{"formula": "vacancy-ordered double perovskite cesium chloroplatinate", "xc": "r2SCAN+rVV10", "mean atomic volume [Å3/atom]": 28.9, "observed": "volume = 29.35 Å³/atom (diffraction)"}
{"formula": "Ir2Zr", "sg": "Fd-3m, #227", "xc": "r²SCAN", "mean atomic volume [Å3/atom]": 16.8, "observed": "volume = 16.61 Å³/atom (diffraction)"}